Calculated properties

HSE06 predicts that NpBr4F (I4/m) has a theoretical band gap of 1.67 eV.

r²SCAN+rVV10 gives HfCaK2Se4 (P2/m) a formation energy of -1.76 eV/atom.

r2SCAN predicts that AlPdHf (Pnma) has a quadrupole coupling size (Pd) of 79.5 MHz, a highest NQR line (Pd) of 21.3 MHz, a field gradient Vzz (Al) of 1.30 ×10²¹ V/m², a field gradient's asymmetry (Al) of 0.62, a quadrupole coupling size (Al) of 4.62 MHz and a highest NQR line (Al) of 1.30 MHz.

r2SCAN predicts that CuMgCa2Ba (P4/mmm) has an interband ε2 (0.5 eV) of 48, an interband ε2 (0.75 eV) of 38, an interband ε2 (1 eV) of 28, an interband ε2 (1.25 eV) of 21, an interband ε2 (1.5 eV) of 16 and an interband ε2 (2 eV) of 9.5.

r²SCAN+rVV10 predicts that Ca8P5 (Amm2) has a log moment slope with log volume of -0.02 and a hydrostatic bulk modulus of 50.4 GPa.

r2SCAN gives Hf3Zr3MnSn2 (P-62m) a volume of 21.6 Å³/atom.

r²SCAN+rVV10 gives KAgSe (P63/mmc) a volume of 26.4 Å³/atom. When KAgSe (P4/nmm) is measured, the volume is 25.84 Å³/atom (diffraction).

r2SCAN predicts that ZnCaP2O7 (P21/c) has a nearest neighbours (P–O) of 1.51 Å, a nearest neighbours (Zn–O) of 1.98 Å and a nearest neighbours (Ca–O) of 2.37 Å.